Simulation summary

Experiment gives Fe4O5 (Cmcm) a volume of 9.94 Å³/atom (diffraction). With optB88-vdW, we obtain for Fe₄O₅ (space group Cmcm, No. 63) a mean atomic volume of 10 Å³ per atom.

With DFT-PBE, we obtain for Ag2Nb(S2)(P2S6) (space group Pnma) a formation enthalpy of -0.4 eV atom⁻¹.

Measurements on SrF2 (Fm-3m) find a shear modulus of 35 GPa (cubic, polycrystal, 293 K), a Young's modulus of 89.91 GPa (single crystal), a Poisson's ratio of 0.288 (260 K, Hill average of single-crystal elastic constants), a C11 of 123.5 GPa (fluorite, single crystal, 300 K, ultrasonic) and a C12 of 43.05 GPa (fluorite, single crystal, 300 K, ultrasonic). With vdW-DF3-opt2, we obtain for cubic SrF2 (space group Fm-3m) an orientation-averaged shear modulus G of 34.7 GPa, a Young's modulus of a randomly oriented polycrystal of 89.9 GPa, a ν (polycrystalline) of 0.296, an elastic constant C11 of 125 GPa, an elastic constant C12 of 47.4 GPa and an elastic constant C13 of 47.4 GPa.

As measured, VCl2 (P-3m1) has a = 3.601, c = 5.835 Å (CdI2 type). Calculations on CdI2-type VCl2 (space group P-3m1) with HSE06+D3 yield a lattice constant a of 3.543 Å and a unit cell dimension c of 5.687 Å.

With OFR2, we obtain for Lu5Sn3 (space group P63/mcm) a formation enthalpy of -0.7 eV atom⁻¹.

Experiment gives Ag2WO4 (Fd-3m) a band gap of 3.21 eV (powder, diffuse reflectance). Calculations on gamma-silver tungsten oxide (space group Fd3̄m, No. 227) (on the r2SCAN structure) with an optimally tuned hybrid with spin-orbit coupling yield a calculated bandgap of 4.7 eV.

With r2SCAN+D4, we obtain for Mg₂GeSe₄ (space group Pnma, No. 62) a mean atomic volume of 24 Å³ per atom.

Measurements on BeAl2O4 (Pnma) find a shear modulus of 158.58 GPa (olivine, 298 K, Hill average from single-crystal constants, ultrasonic pulse), a Young's modulus of 446 GPa and a Poisson's ratio of 0.3. Calculations on BeAl2O4 (space group Pnma) with rVV10 yield an orientation-averaged shear modulus G of 144 GPa, a Young's modulus of a randomly oriented polycrystal of 353 GPa, a ν (polycrystalline) of 0.223, an elastic constant C11 of 398 GPa, an elastic constant C12 of 115 GPa and an elastic constant C13 of 97.6 GPa.

With revPBE+D3, we obtain for brown phase BaNd₂CuO₅ (remark: 4f moments left out) a net magnetization of 0.1 μB/atom.

When Y3Al5O12 (Ia-3d) is measured, the electronic permittivity is 3.5 (garnet). Calculations on YAG (yttrium aluminium garnet) (space group Ia3̄d, No. 230) (on the r2SCAN structure) with DFT-PBEsol (remark: on the structure from r²SCAN) yield an optical dielectric constant of 3.67.

Calculations on scacchite (MnCl2) (space group R-3m) with RPBE yield a mean atomic volume of 30 Å³ per atom.

With r2SCAN0, we obtain for spinel zinc gallium oxide (space group Fd3̄m, No. 227) (remark: the highest polar mode's) an ω_TO(Γ) of 582 cm⁻¹.